* L12 NbRh3: LDA V/N 14.0 Å3/atom; vs measured: volume = 14.34 Å³/atom (diffraction)
* ordered In0.5Al0.5N (space group #160), +1.5% isotropic strain within the (0001) plane: PBEsol hole eff. mass (directional harmonic avg.) 0.325 m_e, G_Hill 74.34 GPa, VRH Young's modulus 191.0 GPa, elastic stiffness constant C11 258.9 GPa, elastic stiffness constant C12 87.83 GPa
* AgZn (space group #227): PBEsol (remark: without LO-TO splitting) highest phonon wavenumber at q = 0 (without LO–TO splitting) 166 cm^-1
* hcp Ti, (0001) plane strained biaxially by +1.6%, remaining dimensions unchanged: PBEsol (remark: without LO-TO splitting) highest phonon wavenumber at q = 0 (without LO–TO splitting) 185 cm^-1
* rutile SnO2 (space group #136), starting from the rutile prototype: PBEsol elastic stiffness constant C33 402.8 GPa, elastic stiffness constant C44 89.10 GPa, ν_H 0.300; vs measured: C33 = 449.6 GPa (single crystal), C44 = 103.1 GPa (single crystal, 300 K), Poisson's ratio = 0.291 (polycrystal, 293 K)
* HT-LiCoO2: LDA theoretical direct band gap 0.948 eV
* SnAu5 (space group #216): PBEsol E_f 0.08 eV atom⁻¹; vs measured: SnAu5 (ζ′, hcp, R32): formation enthalpy = -34.8 kJ/mol
* rock-salt TaC, uniaxially strained by +3.6% along [001], zero transverse strain: PBE DOS near E_F (about ±0.2 eV) 0.332 states/eV per atom, average electron speed at the Fermi level 9.150 10⁵ m/s, ħω_p (directional average) 7.941 eV, bare in-plane plasma frequency ω_p,ab 8.017 eV, c-axis Drude plasma frequency 7.785 eV, ρ × λ (directional average) 7.262 10⁻¹⁶ Ω m²; vs measured: unstrained TaC (Fm-3m): plasma energy = 7.9 eV (fit to optical phase data)
* AlB2-type ZrB2 (space group #191): PBEsol DOS near E_F (about ±0.4 eV) 0.089 states/eV per atom, G_Hill 242.1 GPa, VRH Young's modulus 549.3 GPa, elastic stiffness constant C11 587.6 GPa, elastic stiffness constant C12 55.82 GPa, elastic stiffness constant C13 130.4 GPa; vs measured: shear modulus = 220 GPa (ceramic), Young's modulus = 489 GPa, C11 = 567.8 GPa (single crystal, 300 K), C12 = 57 GPa (hexagonal), C13 = 121 GPa (hexagonal)
* KN3 (space group R-3m): PBEsol m_e* 1.09 m_e
* ordered In0.25Al0.75As (space group #215): HSE06@PBE theoretical direct band gap 2.085 eV
* ZrNbC2 (space group #129), m/n superlattice, m = 2, n = 2: PBE+SOC DOS near E_F (about ±0.4 eV) 0.318 states/eV per atom